Computed values

We ran DFT-PBEsol on P2TaNbO8 (Pm, no. 6) and found that its electron effective mass m* is 1.76 m_0.
We ran DFT-PBEsol on maricite NaMnPO4 (Pnma) (-1% biaxial strain in the (100) plane) (remark: not the ground state) and found that its largest atomic spin magnetic moment is 4.076 Bohr magnetons, its elastic strain energy is 0.969 meV/atom and its mean biaxial stress (tension positive) is -1.319 GPa.
We ran HSE03 on Y2O2Se (P-3m1, no. 164) and found that its calculated lowest direct band-gap energy E_dir is 3.236 eV.
When molybdenum silicide (MoSi) (P2_13, no. 198) is calculated with DFT-r2SCAN, the formation energy from the elements is -0.3 eV per atom.
We ran PET-OMAD-S (machine-learned potential) on AuAg9InSn (P4mm) (+2% uniaxial strain along [001]) and found that its atomic volume is 18 Å3/atom.
When PbCoBO4 (Pnma, no. 62) is calculated with PBE+U, the largest atomic spin magnetic moment is 0.000 Bohr magnetons.
When MgZn4S3Se2 (R3m, no. 160) ((0001) plane strained biaxially by -2.4%) is calculated with DFT-PBEsol, the direction-averaged hole mass mh (harmonic mean) is 0.356 m_0, the elastic strain energy is 10.84 meV/atom and the mean biaxial stress (tension positive) is -3.376 GPa.
We ran HSE06@PBE on LaBiAl2O6 (R32) and found that its calculated band gap is 3.9 eV.
We ran DFT-PBE on KNaH2Te2 (Pm, no. 6) and found that its D_calc is 3.044 g/cm³, its mean nearest-neighbour (NN) spacing is 2.159 Å, its cell parameter a is 4.668 Å, its cell length b is 5.419 Å, its c is 7.024 Å and its β angle of the conventional unit cell is 101.3 °.
When BaSrPCl (P4/mmm, no. 123) is calculated with DFT-r2SCAN (remark: without LO-TO splitting), the highest Γ-point phonon frequency is 195 cm-1.
We ran DFT (LDA) on HfMoV2S8 (P2/m) and found that its formation energy from the elements is -1.0 eV per atom.
We ran SevenNet-0 (machine-learned potential) on magnesium zinc oxide (Mg3ZnO4) (Pm-3m, no. 221) (+1.5% shear deformation between [001] and [110]) and found that its elastic strain energy is 0.657 meV/atom and its stress in shear is 1.436 GPa.
When mercury cadmium selenide (HgCdSe2) (P3m1, no. 156) (under an applied pressure of 4 GPa) is calculated with Stillinger-Weber (force field), the atomic volume is 26 Å3/atom.
We ran DFT-PBE on AlBN2 (Cm, no. 8) (+1% equibiaxial strain in (001), other strain components zero) and found that its calculated lowest direct band-gap energy E_dir is 2.772 eV.
When Zr2GeSiO8 (I-4) (-1.2% uniaxial strain along [001]) is calculated with DFT-PBEsol, the cell parameter a is 4.820 Å, the c is 10.38 Å, the D_calc is 5.665 g/cm³, the mean nearest-neighbour (NN) spacing is 1.790 Å, the shortest Ge–neighbor distance in the first coordination shell is 1.771 Å and the longest Ge bond length in the first coordination shell is 1.771 Å.
When VSiC2 (P3m1) is calculated with SevenNet-0 (machine-learned potential), the formation energy from the elements is 0.0 eV per atom.
When Na3Li3Sb2 (P3m1) is calculated with revPBE, the calculated lowest direct band-gap energy E_dir is 0.985 eV.
We ran DFT-PBEsol on the Fe-Pd-Ni-Pt compound FePdNiPt (P4/mmm, no. 123) (remark: doubtful: the average over energy may be far from the value at the Fermi level itself, and can even change the other way) and found that its average DOS within approximately ±0.2 eV of the Fermi level is 0.942 states/eV per atom.
When a 2D form of MoSSe (uniaxially strained in-plane by +0.8%, normal to a shortest lattice vector) is calculated with HSE06@PBE, the calculated band gap is 2.2 eV.
We ran r2SCAN+rVV10 on NbW3Se4Te4 (P3m1, no. 156) and found that its formation energy from the elements is -0.4 eV per atom.
When Sc6InN7 (R-3m) (+1.5% biaxial strain in the (0001) plane) is calculated with DFT-PBEsol, the lattice strain perpendicular to the (0001) planes is -0.724 %.
When magnesium zinc oxide (MgZn2O3) (P3m1, no. 156) ((0001) plane strained biaxially by -2.4%) is calculated with DFT-PBEsol, the cell parameter a is 3.176 Å, the c is 15.90 Å, the D_calc is 4.854 g/cm³, the mean nearest-neighbour (NN) spacing is 1.957 Å, the shortest O–neighbor distance in the first coordination shell is 1.941 Å and the longest O bond length in the first coordination shell is 1.970 Å.
We ran MACE-MPA-0 (machine-learned potential) on SnCd3Se2Te2 (C2/m, no. 12) and found that its arithmetic mean of the Voigt and Reuss shear moduli is 18.46 GPa and its polycrystalline Young's modulus (Hill) is 46.47 GPa.
We ran DFT-r2SCAN on strontium nickel arsenide (SrNi2As2) (I4/mmm, no. 139) and found that its average DOS within approximately ±0.2 eV of the Fermi level is 0.512 states/eV per atom.
When cassiterite (SnO2) ((001) plane strained biaxially by +1%) is calculated with PBE+D3, the atomic volume is 13 Å3/atom. Measurements on unstrained SnO2 (P42/mnm) find a volume of 11.97 Å³/atom (diffraction).
When CoNiSi2 (Pmc21) is calculated with GFN1-xTB (tight binding), the atomic volume is 13 Å3/atom.
We ran DFT-PBE on γ''-FeN and found that its cell parameter a is 4.234 Å, its D_calc is 6.115 g/cm³, its mean nearest-neighbour (NN) spacing is 1.833 Å, its shortest Fe–neighbor distance in the first coordination shell is 1.833 Å and its longest Fe bond length in the first coordination shell is 1.833 Å. In the lab, it shows a = 4.33 Å (γ″, zincblende).
When the Gd-Pt-Hg-Zn compound GdPtHgZn (F-43m, no. 216) is calculated with PBEsol+U, the magnetic moment per atom is 1.8 μ_B/atom.
We ran DFT-r2SCAN on Pb3Cd3S2Se4 (P4mm, no. 99) (+1.6% equibiaxial strain in (110), other strain components zero) and found that its mean nearest-neighbour (NN) spacing is 2.790 Å and its shortest Pb–neighbor distance in the first coordination shell is 2.801 Å.
We ran DFT-PBE on CdZn3S2Se2 (Cmm2) (+1.6% biaxial strain in the (100) plane) and found that its calculated lowest direct band-gap energy E_dir is 1.007 eV.
We ran DFT-r2SCAN on Si8C5Ge3 (Pm, no. 6) (under an applied pressure of 5 GPa) and found that its average DOS within approximately ±0.4 eV of the Fermi level is 0.167 states/eV per atom.
We ran AM05 on the Ni-Ir compound Ni3Ir (Pmm2, no. 25) (at the lattice parameters of Ru3Ir) and found that its average DOS within approximately ±0.2 eV of the Fermi level is 1.948 states/eV per atom, its Fermi velocity averaged over the Fermi surface is 1.664 10⁵ m/s, its spin polarization P close to the Fermi level is -55.28 % and its largest atomic spin magnetic moment is 0.806 Bohr magnetons.